When a neutral missing selenium atom (V_Se) (site 5 of 5) in Cd8S2Se5Te (Cm) (supercell size: 32 atoms) is calculated with HSE, the computed largest Eg near the Fermi energy is 1.506 eV and the computed E_LUMO − E_HOMO is 1.506 eV.
When hafnium substituting for tungsten (Hf_W) in scheelite SrWO4 (I41/a) (25% Hf-doped) is calculated with GW (G0W0 from r2SCAN) (remark: doubtful: the cells may differ in a second way, such as a distortion that only some of them made, so their differences needn't come from the stated change), the computed largest Eg near the Fermi energy is 3.804 eV and the computed E_LUMO − E_HOMO is 1.648 eV.
We ran DD-r2SCANH on ordered Cd0.5Hg0.5S (Pmc21) and found that its computed largest Eg near the Fermi energy is 1.473 eV and its computed E_LUMO − E_HOMO is 1.473 eV.
We ran N12-SX on a neutral Te vacancy (site 1 of 2) in Pb3SSeTe (P3m1) (36-atom cell) and found that its computed largest Eg near the Fermi energy is 0.738 eV and its computed E_LUMO − E_HOMO is 0.738 eV.
In the lab, HfO2 (phase not stated) shows a band gap of 6.0 eV (gate oxide). When HfO2 (P42/nmc) is calculated with WC, the computed largest Eg near the Fermi energy is 4.637 eV and the computed E_LUMO − E_HOMO is 4.637 eV.
When tin substituting for arsenic (Sn_As) in Rb2AsP2 (Fmmm) (1-in-6 replacement) is calculated with HSE (remark: doubtful: the run may have ended in a false, metastable or unconverged electronic or spin state), the computed largest Eg near the Fermi energy is 1.035 eV, the computed E_LUMO − E_HOMO is 0.000 eV, the net magnetic moment of the simulation cell (spin only) is 0.250 μ_B and the largest local magnetic moment (spin contribution) is 0.027 μ_B.
When As substituting for S in AuGaS2 (R-3m) (1 in 14) is calculated with r²SCAN, the computed largest Eg near the Fermi energy is 0.736 eV and the computed E_LUMO − E_HOMO is 0.000 eV.
When Pb3O4 (P42/mbc) is measured, the band gap is 2.1 eV (n-type). When Pb3O4 (Pbam) is calculated with HSE, the computed largest Eg near the Fermi energy is 2.044 eV and the computed E_LUMO − E_HOMO is 2.044 eV.
We ran B3PW91 on NaLa2TaO6 (R3) and found that its computed largest Eg near the Fermi energy is 6.141 eV and its computed E_LUMO − E_HOMO is 6.141 eV.
When Cu2ZnGeTe4 (I-42m) is calculated with HSE (remark: doubtful), the computed largest Eg near the Fermi energy is 0.403 eV.
We ran r²SCAN on palladium substituting for zinc (Pd_Zn) in ZnGeO3 (Pnma) (1-in-8 replacement) and found that its computed largest Eg near the Fermi energy is 1.408 eV and its computed E_LUMO − E_HOMO is 1.408 eV.
When a neutral missing nitrogen atom (V_N) (site 1 of 2) in Al4N3P (Cmc21) (supercell size: 48 atoms) is calculated with HSE, the computed largest Eg near the Fermi energy is 1.159 eV, the computed E_LUMO − E_HOMO is 1.159 eV, the net magnetic moment of the simulation cell (spin only) is 1 μ_B and the largest local magnetic moment (spin contribution) is 0.054 μ_B.
We ran HSE on a neutral missing polonium atom (V_Po) in K2Po (Fm-3m) (supercell size: 24 atoms) and found that its computed largest Eg near the Fermi energy is 1.249 eV and its computed E_LUMO − E_HOMO is 0.914 eV.
When undoped ZrSiO4 (I41/amd) is measured, the band gap is 7.1 eV (estimate from synchrotron-excited luminescence spectra). We ran r²SCAN on scandium substituting for zirconium (Sc_Zr) in zircon (ZrSiO4) (12.5% Sc-doped) and found that its computed largest Eg near the Fermi energy is 5.213 eV and its computed E_LUMO − E_HOMO is 0.000 eV.
When SrHfO3 (Pnma) is measured, the band gap is 6.1 eV (film, spectroscopic ellipsometry). We ran HSEsol on orthorhombic perovskite SrHfO3 (Pnma) and found that its computed largest Eg near the Fermi energy is 5.764 eV and its computed E_LUMO − E_HOMO is 5.764 eV.
When undoped TeO2 (α, P41212) is measured, the optical gap is 3.75 eV. We ran HSE on Y substituting for Te in alpha-TeO2 (P41212) (1 in 8) and found that its computed largest Eg near the Fermi energy is 3.899 eV and its computed E_LUMO − E_HOMO is 0.000 eV.
When undoped CdP2 (P43212) is measured, the band gap is 2.02 eV (single crystal, 293 K). We ran HSE on aluminum substituting for cadmium (Al_Cd) in α-CdP2 (1-in-8 replacement) and found that its computed largest Eg near the Fermi energy is 1.777 eV and its computed E_LUMO − E_HOMO is 0.000 eV.
We ran r²SCAN on selenium substituting for arsenic (Se_As) in In4AlP3As2 (Cm) (1-in-6 replacement) and found that its computed largest Eg near the Fermi energy is 0.840 eV and its computed E_LUMO − E_HOMO is 0.000 eV.
We ran BLYP on W substituting for Cr (site 1 of 2) in Ag2Cr2O7 (P-1) (1 in 8) (remark: doubtful: the cells may differ in a second way, such as a distortion that only some of them made, so their differences needn't come from the stated change) and found that its computed largest Eg near the Fermi energy is 1.304 eV and its computed E_LUMO − E_HOMO is 1.304 eV.
We ran HSE on a neutral Sc-on-Al antisite in MgScAlO4 (Imma) (28-atom cell) and found that its computed largest Eg near the Fermi energy is 5.913 eV and its computed E_LUMO − E_HOMO is 5.913 eV.
Measurements on SrSnO3 (Pnma) find an optical gap of 3.88 eV (298 K, direct allowed, undoped sample, UV-visible absorption). We ran DSH on barium substituting for strontium (Ba_Sr) in SrSnO3 (Imma) (1-in-6 replacement) and found that its computed largest Eg near the Fermi energy is 4.430 eV and its computed E_LUMO − E_HOMO is 4.430 eV.
In experiments on undoped AgInS2 (chalcopyrite, I-42d), the band gap is 1.9 eV (direct, at unspecified low temperature, electroreflectance). We ran HSE on lutetium substituting for silver (Lu_Ag) in chalcopyrite AgInS2 (I-42d) (25% Lu-doped) and found that its computed largest Eg near the Fermi energy is 0.698 eV and its computed E_LUMO − E_HOMO is 0.000 eV.
In experiments on undoped SrCu2GeS4 (trigonal), the band gap is 2.8 eV. We ran DD-r2SCANH on the neutral sulfur self-interstitial (S_i) in SrCu2GeS4 (P3221) (supercell size: 24 atoms) and found that its computed largest Eg near the Fermi energy is 1.193 eV and its computed E_LUMO − E_HOMO is 0.694 eV.
Experiment gives LaHfNO2 (Pnma) a band gap of 3.35 eV. When LaHfNO2 (I212121) is calculated with HSE, the computed largest Eg near the Fermi energy is 3.545 eV and the computed E_LUMO − E_HOMO is 3.545 eV.
We ran GGA-PBEsol on GaPO2S2 (P1) and found that its computed largest Eg near the Fermi energy is 2.899 eV and its computed E_LUMO − E_HOMO is 2.899 eV.
In the lab, undoped Cu2CdSiS4 (wurtz-stannite, Pmn21) shows a band gap of 2.45 eV (300 K, indirect). We ran evGW0@r2SCAN on Ta substituting for Cd in Cu2CdSiS4 (Pmn21) (1 in 4) and found that its computed largest Eg near the Fermi energy is 0.763 eV and its computed E_LUMO − E_HOMO is 0.562 eV.
We ran HSE on Cs2AgNbS4 (P-1) and found that its computed largest Eg near the Fermi energy is 3.223 eV and its computed E_LUMO − E_HOMO is 3.223 eV.
When lead substituting for silicon (Pb_Si) in tetragonal SiS2 (I-42d) (25% Pb-doped) is calculated with HSE, the computed largest Eg near the Fermi energy is 2.493 eV and the computed E_LUMO − E_HOMO is 2.493 eV.
When Br substituting for O (site 1 of 6) in Bi2S3O12 (C2/c) (1 in 24) is calculated with HSE (remark: doubtful), the computed largest Eg near the Fermi energy is 1.985 eV.
We ran DD-RSH-CAM on zinc substituting for aluminum (Zn_Al) in Cu2AlBS4 (I-4) (1-in-4 replacement) (remark: doubtful: the moment doesn't fit the electron count, so bands are partly filled on this k-mesh) and found that its computed largest Eg near the Fermi energy is 3.148 eV, its computed E_LUMO − E_HOMO is 0.000 eV, its net magnetic moment of the simulation cell (spin only) is 0.750 μ_B and its largest local magnetic moment (spin contribution) is 0.044 μ_B.
We ran r²SCAN on ordered Cd0.625Zn0.375Se (P3m1) and found that its computed largest Eg near the Fermi energy is 1.173 eV and its computed E_LUMO − E_HOMO is 1.173 eV.
We ran r²SCAN on zinc substituting for tantalum (Zn_Ta) in fergusonite GdTaO4 (C2/c) (1-in-8 replacement) and found that its computed largest Eg near the Fermi energy is 3.383 eV and its computed E_LUMO − E_HOMO is 0.200 eV.